Calculated properties

At the PBEsol level, monoclinic PtCo3Ge4 (Pm) shows an atomic volume of 14 Å^3/atom.

At the PBE level, monoclinic In4NPAs2 (Cm) shows an atomic volume of 25 Å^3/atom.

Measurements on unstrained HgTe (F-43m) find a band gap of 0 eV (a semimetal, at an unstated temperature). According to HSE06, HgTe (P3221) (+0.75% biaxial strain in the (0001) plane) has a calculated minimum direct energy gap of 0.943 eV.

According to PBEsol, rhombohedral ScInO3 (R3c) has a calculated minimum direct energy gap of 2.842 eV.

According to PBE, hexagonal ordered Sn0.5Ge0.5 (P63/mmc) (at 4.5 GPa) has an atomic volume of 23 Å^3/atom.

At the SCAN level, orthorhombic Li2Ga (Cmcm) shows a near-Fermi-level density of states (DOS, window half-width ≈ 0.2 eV) of 0.227 states/eV per atom.

At the PBE level, rhombohedral NaLiTaNbO6 (R3) (+3.6% biaxial strain in the (0001) plane, other dimensions held) (remark: doubtful) shows a harmonic mean of the directional hole effective masses of 2.624 m_0.

At the PBEsol level, Ag3Cu3Sn2 (Pmm2) (+1.5% biaxial strain in the (100) plane) shows an atomic volume of 17 Å^3/atom.